Computed values

## AgTlGeF6 in P312, O substituting for F, 16.7% O
HSE06 results
lattice constant a: 5.703 Å
lattice constant c: 5.828 Å
mean distance from the doped site to its nearest neighbour: 1.806 Å
change in volume per atom: -4.979 %

## hexagonal Y$_2$NiGe$_3$ in #191, Zn dopant on a Ni site (Zn$_\text{Ni}$), 1 in 4
SCAN+rVV10 results
density of states within about 0.4 eV of the Fermi level: 0.355 states/eV per atom

## orthorhombic ordered Pt$_3$Ge$_{1.5}$Si$_{0.5}$ in #38, (010) surface plane, 5.2 Å film
HSE03 results
remark: doubtful: it includes the strain energy of another functional's geometry
surface energy: 1.24 J/m2

## K2N2F in C2/m, (010) surface, 7.6 Å film
r2SCAN results
mean distance to the nearest neighbour: 2.007 Å
distance between the film's outermost nuclei: 5.909 Å
shortest distance between two atoms: 1.147 Å

## double perovskite cesium sodium yttrium chloride
PBEsol results
lattice constant a: 10.66 Å
measured: a = 10.74 Å (diffraction)

## Ni4ZnAl in C2/m
r2SCAN results
formation energy: -0.26 eV/atom

## Sc2Cu2Zn3 in C2/m
r2SCAN results
shortest distance between two atoms: 2.478 Å

## hexagonal CoNi$_2$InSb in #187, (11-20) surface plane, 4.1 Å film
optB88-vdW results
theoretical band gap: 0.00 eV

## trigonal La$_3$Rh$_9$B$_2$Ge in #164, neutral Rh-site vacancy (V$_\text{Rh}$) (10-fold site), 30-atom cell
PBEsol results
density of states within about 0.4 eV of the Fermi level: 0.516 states/eV per atom

## trigonal Pb$_2$SnSTe$_2$ in #156
PBEsol results
remark: doubtful: the gap is so narrow that the bands may be inverted
electron effective mass: 0.11 m_e

## hexagonal ordered ScP$_{0.5}$As$_{0.5}$ in #194, (11-20) surface plane, 5.6 Å film
r2SCAN results
surface energy: 1.54 J/m2

## Mg2Sc3Cu in P4/mmm, Pb substituting for Mg, 1 in 8
HSE06 results
remark: doubtful
substitution energy: -1.24 eV